When Mn3Ge (P63/mmc) (+3.6% biaxial strain in the (10-10) plane) is calculated with PBE, the density of states within about 0.2 eV of the Fermi level is 0.809 states/eV per atom, the spin polarisation near the Fermi level is 7.45 %, the largest spin moment on one atom is 1.837 μB, the energy relative to the unstrained cell is 21.05 meV/atom and the mean in-plane stress, positive in tension is 8.780 GPa. Experimentally, unstrained Mn3Ge (hexagonal, breathing kagome, P63/mmc) has an ordered moment of 2.2 μB (for Mn, 10 K, polarized neutron diffraction). When Ag4Cd2CS2 (P4/mmm) (at 1.5 GPa) is calculated with r²SCAN+D4 (remark: doubtful), the density of states within about 0.2 eV of the Fermi level is 0.337 states/eV per atom. When Nb₂CuAl (Pmmm) (+1% biaxial strain in the (001) plane) is calculated with LAK, the density of states within about 0.2 eV of the Fermi level is 0.588 states/eV per atom. We ran PBE on LaFe₃Sn₂ (P6/mmm) and found that its density of states within about 0.2 eV of the Fermi level is 0.962 states/eV per atom, its spin polarisation near the Fermi level is -18.50 % and its largest spin moment on one atom is 2.313 μB. We ran LDA on Ti3CN2 (I4/mmm) and found that its density of states within about 0.2 eV of the Fermi level is 0.343 states/eV per atom. We ran revTPSS on ZrZnP (P6̄2m) and found that its density of states within about 0.2 eV of the Fermi level is 0.568 states/eV per atom. When MgY₂Ge₂ (P4/mbm) is calculated with rSCAN, the density of states within about 0.2 eV of the Fermi level is 0.242 states/eV per atom. We ran r2SCAN on an ultrathin sheet of Ti₂SSe₃ (+1.5% uniaxial strain in its plane, at right angles to a shortest lattice vector) (remark: doubtful) and found that its density of states within about 0.2 eV of the Fermi level is 0.182 states/eV per atom. We ran PW91 on Hf₂TiCN₂ (Imm2) (on the lattice of Hf2ZrCN2) and found that its density of states within about 0.2 eV of the Fermi level is 0.351 states/eV per atom. When TlTiOSe (Pmm2) is calculated with PW91+U, the density of states within about 0.2 eV of the Fermi level is 0.378 states/eV per atom, the mean Fermi velocity is 3.840 10⁵ m/s, the spin polarisation near the Fermi level is 45.96 % and the largest spin moment on one atom is 0.364 μB. When Nb₄CN₂ (I4/mmm) is calculated with vdW-DF-cx, the density of states within about 0.2 eV of the Fermi level is 0.473 states/eV per atom. We ran RPBE+D3 on Ge₃C (P3m1) and found that its density of states within about 0.2 eV of the Fermi level is 0.087 states/eV per atom. We ran AM05 on an ultrathin sheet of ZrSnSe₄ and found that its density of states within about 0.2 eV of the Fermi level is 0.216 states/eV per atom. We ran rSCAN on CrTaC₂ (R3̄m) and found that its density of states within about 0.2 eV of the Fermi level is 0.341 states/eV per atom, its mean Fermi velocity is 5.015 10⁵ m/s, its spin polarisation near the Fermi level is 33.29 % and its largest spin moment on one atom is 2.474 μB. When K2NiF4-type SRO214 is calculated with revPBE, the density of states within about 0.2 eV of the Fermi level is 0.446 states/eV per atom, the spin polarisation near the Fermi level is 17.43 % and the largest spin moment on one atom is 0.789 μB. When InAl (Pm-3m) is calculated with PBEsol, the density of states within about 0.2 eV of the Fermi level is 0.452 states/eV per atom, the elastic constant C11 is 45.47 GPa, the elastic constant C12 is 61.72 GPa and the elastic constant C44 is 17.24 GPa. When an ultrathin sheet of SnGeSe₄ (on the lattice of SnGeS4) is calculated with PBE, the density of states within about 0.2 eV of the Fermi level is 0.218 states/eV per atom. We ran PBEsol on LaBiRu₂O₆ (R32) (at 7.5 GPa) and found that its density of states within about 0.2 eV of the Fermi level is 0.551 states/eV per atom, its spin polarisation near the Fermi level is -55.26 % and its largest spin moment on one atom is 0.724 μB. When Nb₆InPb (Pm3̄) (+3% biaxial strain in the (001) plane, other dimensions held) is calculated with PBEsol, the density of states within about 0.2 eV of the Fermi level is 1.473 states/eV per atom, the energy relative to the unstrained cell is 32.92 meV/atom and the mean in-plane stress, positive in tension is 9.261 GPa. We ran PBE on LaZn₂Pt₃ (Cmmm) (+1.6% uniaxial strain along [010], other dimensions held) (remark: doubtful: the k-mesh, or the interpolation on it, may be too coarse) and found that its density of states within about 0.2 eV of the Fermi level is 0.525 states/eV per atom. When W₄Nb (I4/mmm) is calculated with PBE, the density of states within about 0.2 eV of the Fermi level is 0.350 states/eV per atom, the Drude plasma energy (mean over directions) is 5.939 eV, the Drude plasma energy (in the basal plane) is 6.097 eV, the Drude plasma energy (along c) is 5.610 eV, the resistivity times mean free path, ρλ (mean over directions) is 12.33 10⁻¹⁶ Ω m² and the resistivity times mean free path, ρλ (in the basal plane) is 11.69 10⁻¹⁶ Ω m². We ran PBEsol on delta-tungsten mononitride (at 16 GPa) and found that its density of states within about 0.2 eV of the Fermi level is 0.464 states/eV per atom and its mean Fermi velocity is 7.681 10⁵ m/s. We ran WC on IrAgCuIn (Pmmm) (-2.25% biaxial strain in the (001) plane) and found that its density of states within about 0.2 eV of the Fermi level is 0.268 states/eV per atom and its mean Fermi velocity is 6.713 10⁵ m/s. We ran r2SCAN on LaVTaO₆ (P312) and found that its density of states within about 0.2 eV of the Fermi level is 0.726 states/eV per atom, its spin polarisation near the Fermi level is 100 % and its largest spin moment on one atom is 1.035 μB.